{"compound": "indium(II) selenide", "system": "two-dimensional crystal, in-plane strain: -1.5%, biaxial", "method": "DFT (PBEsol)", "IP [eV]": 6.1}
{"compound": "Ni2PCl", "space_group": "P-4m2", "system": "+1% isotropic strain within the (001) plane", "method": "WC", "volume [Å³/atom]": 15}
{"compound": "SMoO6", "space_group": "P4212", "measured": "SMoO6 (C2/c): volume 14.08 Å³/atom (153 K, diffraction)", "method": "DFT (PBEsol)", "volume [Å³/atom]": 13}
{"compound": "Cs2Cr4O7", "space_group": "Cm", "method": "PBE+U", "volume [Å³/atom]": 14}
{"compound": "NbWS2Se2", "space_group": "P-6m2", "system": "+2% isotropic strain within the (0001) plane", "method": "LDA (VWN)", "electronic density of states near the Fermi level (within about 0.2 eV) [states/eV per atom]": 0.508}
{"compound": "AuCu3Ge4", "space_group": "P2/m", "system": "under uniaxial strain of +1.5% in the [100] direction", "method": "DFT (PBEsol)", "volume [Å³/atom]": 16}
{"compound": "ScInSn", "space_group": "F-43m", "method": "PET-MAD-S 1.6 (machine-learned potential)", "formation energy per atom [eV/atom]": 0.0}
{"compound": "Re4S5SeTe2", "space_group": "P3m1", "method": "DFT-LDA", "remark": "doubtful: it includes the strain energy of another functional's geometry", "formation energy per atom [eV/atom]": -0.2}